Calculations on Ba2Cu5Al5 (Amm2) with r2SCAN yield an elastic constant (C44) of 36.3 GPa, an elastic constant (C55) of 61.3 GPa and an elastic constant (C66) of 40.4 GPa.
Calculations on MgV₆O₅F₁₉ (P1) with r2SCAN+U+rVV10 shifted to the HSE06 gap yield an onset of direct absorption at 1 per μm of 3.11 eV, a calculated onset above band gap of 0.12 eV, an onset of direct absorption at 10 per μm of 3.77 eV, a direct absorption at 589 nm of 0.00 per μm and an efficiency of an ideal solar cell 0.5 μm thick by direct absorption of 1.8 %.
Calculations on Y₃Pd₃Cu₂ (Cmcm) with r2SCAN yield a permittivity at 633 nm (ε1) of -4.1 and a permittivity at 633 nm (ε2) of 14.
Calculations on C₁₀H₁₀O₂S₂ (P2₁) with r2SCAN+rVV10 shifted to the HSE06 gap yield a refractive index at long wavelengths of 1.84, an electronic permittivity of 3.40, a refractive index at 589 nm of 1.90, a birefringence at long wavelengths of 0.139, a birefringence at 589 nm of 0.153 and a Abbe number of 19.
With r2SCAN, we obtain for ScZr₃Al₂ (Pnma) a formation energy of -0.3 eV per atom.
With r2SCAN, we obtain for Fe2Co3Zn (Cmmm) a site moments (Fe) of 3.03 μB and a site moments (Zn) of -0.07 μB.
Calculations on NpPt₅Si (P4/mmm) with r2SCAN yield an electrons per atom (filled shells, Si 3p) of 2.8 and a band centre from the Fermi level (filled shells, Si 3p) of -5.50 eV.
Calculations on Ca6IrAu (P-31c) with r2SCAN yield a mean Bader basin volume (Ca) of 23.6 Å³, a mean Bader basin volume (Ir) of 73.4 Å³ and a mean Bader basin volume (Au) of 67.4 Å³.
Calculations on BiBO3 (Pna21) with r2SCAN yield a quadrupole coupling size (B) of 3.03 MHz and a highest NQR line (B) of 1.52 MHz.
With r2SCAN, we obtain for La2Rh3AgSn4 (P-4m2) a volume of 22 Å³ per atom.
Calculations on NbCoAs₂ (Pnma) with r2SCAN yield a field gradient Vzz (Nb) of -3.36 ×10²¹ V/m², a field gradient's asymmetry (Nb) of 0.18, a quadrupole coupling size (Nb) of 26.0 MHz, a highest NQR line (Nb) of 4.33 MHz, a field gradient Vzz (Co) of -1.21 ×10²¹ V/m² and a field gradient's asymmetry (Co) of 0.46.
With r2SCAN, we obtain for Au₂AlBi (R3̄m) a width of hyperbolic range of 0.00 eV and a mean interband ε2 from 800 to 2500 nm of 41.
Calculations on RbTl₂HoBr₆ (R3) with r2SCAN+rVV10 (remark: 4f levels left out) yield an energy above hull of 40 meV/atom, a density of 5.04 g/cm³ and a formation energy with spin-orbit coupling of -1.586 eV/atom.
Calculations on RbPuGeS₄ (P1̄) with r2SCAN+rVV10 yield an other spins edge below the valence band top of 0.98 eV and an other spins edge above the conduction band bottom of 1.11 eV.
Calculations on Rh₂Pt (Pnma) with r2SCAN yield a shear modulus of 135 GPa, a Young's modulus of 350 GPa, a Poisson ratio of 0.29, a density of 15.6 g/cm³, a hydrostatic bulk modulus of 281 GPa and a universal anisotropy index of 0.22. In the lab, Rh0.66Pt0.33 (fcc solid solution, Fm-3m) shows a bulk modulus of 259 GPa (300 K, synchrotron XRD in diamond anvil cell).
With r2SCAN, we obtain for V₂Pd₅Pt₄ (P2/m) a calculated band gap of 0.0 eV.
With r2SCAN, we obtain for YIn₄ (Imma) an interband ε2 (3 eV) of 12 and an interband ε2 (5 eV) of 4.5.
Calculations on Hf₄Pd₁₅In (P4/mmm) with r2SCAN yield a mean interband ε2 from 800 to 2500 nm of 16.
Calculations on BiNbSe2 (R-3m) with r2SCAN yield a plasma frequency of 4.81 eV, a rms Fermi velocity of 6.26 ×10⁵ m/s, a resistivity times mean free path of 15.6 ×10⁻¹⁶ Ω m², a lowest plasma frequency of 2.61 eV, a highest plasma frequency of 5.59 eV and a resistivity times mean free path along best axis of 12.2 ×10⁻¹⁶ Ω m².
Calculations on V₃S₂ (I4/mmm) with r2SCAN+rVV10 yield an interband ε2 (0.5 eV) of 23, an interband ε2 (0.75 eV) of 31, an interband ε2 (1 eV) of 31, an interband ε2 (1.25 eV) of 24, an interband ε2 (1.5 eV) of 18 and an interband ε2 (2 eV) of 14.
Calculations on Cu₂GaAl₂ (Pmmn) with r2SCAN yield a shear modulus of 65.4 GPa, a Young's modulus of 164 GPa, a Poisson ratio of 0.26, a density of 5.71 g/cm³, a hydrostatic bulk modulus of 111 GPa and a universal anisotropy index of 0.86.
With r2SCAN+U shifted to the HSE06 gap, we obtain for Ba₃FeRhO₆ (R3̄c) a refractive index at long wavelengths of 2.19, an electronic permittivity of 4.78, a refractive index at 589 nm of 2.27, a birefringence at long wavelengths of 0.195, a birefringence at 589 nm of 0.267 and a Abbe number of 16.
Calculations on CaMnRhAs₂ (I4̄m2) with r2SCAN yield a resistivity times mean free path along worst axis of 33.6 ×10⁻¹⁶ Ω m².
With r2SCAN, we obtain for TaWNi6 (Pmm2) a shear modulus of 99.4 GPa, a Young's modulus of 264 GPa, a Poisson ratio of 0.33, a density of 12.6 g/cm³, a hydrostatic bulk modulus of 258 GPa and a universal anisotropy index of 0.45.
With r2SCAN, we obtain for La₈RhGa₂ (C2/m) a colour CIELAB (L*) of 83, a colour CIELAB (a*) of 0.00, a colour CIELAB (b*) of 2 and a colour CIELAB (C*) of 2.
With r2SCAN, we obtain for Cu₂ZnSiSe₂S₂ (C2) an electron mass (along b) of 0.19 m_e, an electron mass (at 6° from c) of 0.19 m_e and an electron mass (at 6° from the normal to the bc plane) of 0.23 m_e.
With r2SCAN, we obtain for Hf₅TaN₆ (C2/m) a nearest neighbours (Hf–N) of 2.23 Å and a nearest neighbours (Ta–N) of 2.27 Å.
Calculations on LaAgSnTe₃ (Cmcm) with r2SCAN+rVV10 yield a hole mass (along a) of 0.24 m_e, a hole mass (along b) of 0.60 m_e and a hole mass (along c) of 1.4 m_e.
With r2SCAN, we obtain for Ca₅N₂Se₂ (C2/m) a calculated least direct gap of 1.68 eV.
Calculations on Sc2IrAl (P4/mmm) with r2SCAN yield a unscreened plasma energy of free electrons of 4.56 eV, a least unscreened plasma energy over polarisations of 3.78 eV, a lowest plasmon of 14.41 eV, a sunlight absorbed by an opaque piece of 46 %, a daylight through a 10 nm film of 21 % and a width of hyperbolic range of 0.00 eV.
Calculations on ErNi₄Au (F4̄3m) with r2SCAN yield a states at the Fermi level of 0.84 per eV per atom.
With r2SCAN, we obtain for Ba₂Pd₂Sn (Fdd2) a permittivity at 633 nm (ε1) of -5.8 and a permittivity at 633 nm (ε2) of 16.